Calculated properties

Formula	Symmetry	System	measured	Method	Remark	Result
cubic strontium titanate	#221	-	-	DFT-r2SCAN	doubtful	harmonic mean of the directional hole effective masses 1.145 m₀
iron tetraboride (FeB4)	#58	-	-	RPBE	-	DOS within ~0.2 eV of EF 0.346 states/eV per atom
Si2GeO6	#21	(100) in-plane biaxial strain of -3%	-	DFT-PBE	-	calculated lowest direct bandgap 4.700 eV
BiSrO2I	#63	(010) in-plane biaxial strain of +1%	unstrained BiSrO2I (Cmcm): volume 22.80 Å³/atom (diffraction)	r2SCAN+D4	-	volume 23 Å^3/atom